{"formula": "LiNaMoSe₄", "sg": "I4̄", "xc": "PET-MAD-S 1.6 (machine-learned potential)", "volume [Å³ per atom]": 32.1}
{"formula": "SrPtZn2Ga", "sg": "Imm2", "xc": "DFT (PBEsol)", "volume [Å³ per atom]": 19.7}
{"formula": "ordered Mg₀.₂Hg₀.₈S₀.₈Se₀.₂", "sg": "R3m", "case": "-0.8% biaxial strain in the (0001) plane", "xc": "r²SCAN+D3(BJ)", "volume [Å³ per atom]": 25.4}
{"formula": "Ba₁₀CaLa", "sg": "I4/mmm", "case": "+1% biaxial strain in the (100) plane", "xc": "DFT (PBEsol)", "volume [Å³ per atom]": 54.5}
{"formula": "Sr₃Zn₃BiAs₂H₃", "sg": "R3", "case": "at 7.5 GPa", "xc": "r²SCAN+D3(BJ)-ATM", "volume [Å³ per atom]": 17.4}
{"formula": "HfZr₂Pt₃Ni₃Zn₃", "sg": "Imm2", "xc": "PET-OMat-S (machine-learned potential)", "volume [Å³ per atom]": 15.6}
{"formula": "BaGa", "sg": "Imma", "xc": "r2SCAN meta-GGA", "volume [Å³ per atom]": 31.5}
{"formula": "ordered Mg₀.₆Zn₀.₄Se₀.₂Te₀.₈", "sg": "R3m", "xc": "PET-OMAD-S (machine-learned potential)", "volume [Å³ per atom]": 29.8}
{"formula": "CoPt", "sg": "Pmma", "observed": "CoPt (P4/mmm): volume = 13.34 Å³/atom (diffraction)", "xc": "DFT-LDA", "volume [Å³ per atom]": 12.6}
{"formula": "CaPdCu", "sg": "Imma", "xc": "HSE12s", "volume [Å³ per atom]": 18.5}
{"formula": "AlInGaBAs₄", "sg": "Pm", "case": "at 6 GPa", "xc": "PET-OMat-S (machine-learned potential)", "volume [Å³ per atom]": 20.6}
{"formula": "MgNiCuSn", "sg": "F4̄3m", "xc": "PET-OMat-S (machine-learned potential)", "volume [Å³ per atom]": 15.3}
{"formula": "Al₃BP₃Sb", "sg": "P3m1", "xc": "r²SCAN+SOC", "volume [Å³ per atom]": 20.2}
{"formula": "h-TiAl₂", "case": "-1% biaxial strain in the (100) plane", "observed": "unstrained TiAl2 (Cmmm): volume = 16.09 Å³/atom (diffraction)", "xc": "PET-MAD-S 1.6 (machine-learned potential)", "volume [Å³ per atom]": 15.5}
{"formula": "YAgSSe", "sg": "Cmm2", "case": "+1.5% uniaxial strain along [010]", "xc": "vdW-DF-cx", "volume [Å³ per atom]": 22.4}
{"formula": "Hf2RuRh", "sg": "Fm-3m", "xc": "DFT-LDA", "volume [Å³ per atom]": 16.3}
{"formula": "TaSn", "sg": "I4/mmm", "xc": "DFT (PBEsol)", "volume [Å³ per atom]": 22.0}
{"formula": "ordered Sn₀.₅Ge₀.₂Si₀.₃", "sg": "Imm2", "case": "-2.4% biaxial strain in the (100) plane", "xc": "GFN1-xTB (tight binding)", "volume [Å³ per atom]": 27.1}
{"formula": "TaAu₃", "sg": "P4/mmm", "xc": "HSE06 hybrid DFT", "volume [Å³ per atom]": 17.4}
{"formula": "ordered Si₀.₅Ge₀.₅SSe", "sg": "P1", "xc": "DFT-LDA", "volume [Å³ per atom]": 23.1}
{"formula": "Cd₃AsBr₂Cl", "sg": "Pm", "xc": "DFT (PBEsol)", "volume [Å³ per atom]": 33.7}
{"formula": "Hg₇S₄Se₃", "sg": "R3m", "xc": "Stillinger-Weber (force field)", "volume [Å³ per atom]": 26.4}
{"formula": "zircon-type LuPO4", "sg": "I41/amd", "case": "+3% uniaxial strain along [001]", "observed": "unstrained LuPO4 (I41/amd): volume = 11.40 Å³/atom (diffraction)", "xc": "PET-OMat-S (machine-learned potential)", "volume [Å³ per atom]": 11.7}
{"formula": "Ca2AuAg", "sg": "P4/mmm", "xc": "r²SCAN+SOC", "volume [Å³ per atom]": 23.9}